{"formula": "Al2In4N3P3", "sg": "Cm", "xc": "DFT-PBE", "⟨d_NN⟩ for Al [Å]": 1.937, "⟨d_NN⟩ for In [Å]": 2.273}
{"formula": "SrZnO2", "sg": "#62", "xc": "DFT-PBEsol", "unit-cell parameter a [Å]": 5.794, "unit-cell parameter b [Å]": 3.317, "unit-cell parameter c [Å]": 11.25, "mass per unit volume [g/cc]": 5.686, "mean distance to the closest neighbouring atom [Å]": 2.104, "separation of the closest pair of atoms [Å]": 1.944, "experiment": "a = 5.84, b = 3.35, c = 11.37 Å (diffraction, on the paper's own axes)"}
{"formula": "YFe2B2", "sg": "#139", "xc": "DFT-PBEsol", "density of electronic states g(E) within roughly 0.4 eV on either side of the Fermi level [states/eV per atom]": 0.750, "spin polarization ratio near the Fermi energy [%]": -34.12, "maximum site-projected spin moment [μB]": 0.660}
{"formula": "(100) Fe3Co2Pd surface", "sg": "#65", "case": "6.0 Å thick layer", "xc": "MACE-MPA-0 (machine-learned potential)", "surface energy [J/m2]": 1.87}
{"formula": "ScTaB2", "sg": "#31", "xc": "PET-OMat-S (machine-learned potential)", "atomic volume [A^3/atom]": 12.1}
{"formula": "W3GeSi5", "sg": "#42", "case": "point defect Zr_{W} (next to 1 Ge and 9 Si), site fraction 1/9", "xc": "DFT-r2SCAN", "density of electronic states g(E) within roughly 0.4 eV on either side of the Fermi level [states/eV per atom]": 0.192}
{"formula": "ZrNbC2", "sg": "#166", "case": "point defect Mn_{Nb}, site fraction 1/7", "xc": "DFT-PBEsol", "ΔE_sub [eV]": 2.87}
{"formula": "(10-10) LiI surface", "sg": "#186", "case": "4.0 Å thick layer", "xc": "DFT-HSE06", "electron affinity [eV]": 1.65, "experiment": "LiI (Fm-3m): electron affinity 1.4 eV"}
{"formula": "Ta2C", "case": "(11-20)-oriented slab, ~8 Å thick, outermost Ta replaced by Zr", "xc": "DFT-PBEsol", "mean distance to the closest neighbouring atom [Å]": 2.136, "vertical distance between the top and bottom atoms [Å]": 6.368, "first-neighbor distance from a substitutional site to the film's host atoms [Å]": 2.169}
{"formula": "wurtzite ZnS", "xc": "DFT-PBEsol", "calculated band gap [eV]": 2.15, "experiment": "band gap 3.91 eV (2H, 2 K, gap at Gamma)"}
{"formula": "(110) LiCrRu2 surface", "sg": "#225", "case": "8.2 Å thick layer", "xc": "DFT-PBE", "remark": "doubtful", "density of electronic states g(E) within roughly 0.2 eV on either side of the Fermi level [states/eV per atom]": 1.008}
{"formula": "NiZn", "case": "(110)-oriented slab, ~12 Å thick, outermost Zn replaced by Ag", "xc": "DFT-PBE", "mean distance to the closest neighbouring atom [Å]": 2.493, "vertical distance between the top and bottom atoms [Å]": 10.31, "first-neighbor distance from a substitutional site to the film's host atoms [Å]": 2.589}
{"formula": "Ba2Mn3As2O2", "sg": "#119", "xc": "DFT-r2SCAN", "remark": "doubtful: the average over energy may be far from the value at the Fermi level itself, and can even change the other way", "spin polarization ratio near the Fermi energy [%]": -24.56}
{"formula": "spinel CdCr2S4", "sg": "Fd-3m", "case": "neutral S vacancy, 28-atom cell", "xc": "DFT-r2SCAN", "net spin magnetic moment per cell [μB]": 24, "maximum site-projected spin moment [μB]": 2.860}
{"formula": "geikielite (MgTiO3)", "sg": "#148", "xc": "SevenNet-0 (machine-learned potential)", "atomic volume [A^3/atom]": 10.5, "experiment": "volume 10.25 Å³/atom (diffraction)"}
{"formula": "(001) rock-salt HfC surface", "case": "11.6 Å thick layer", "xc": "DFT-r2SCAN", "remark": "doubtful: it includes the strain energy of another functional's geometry", "surface energy [J/m2]": 1.88, "experiment": "HfC (phase not stated): mean surface energy 2.13 J/m² (1723 K, multiphase equilibrium)"}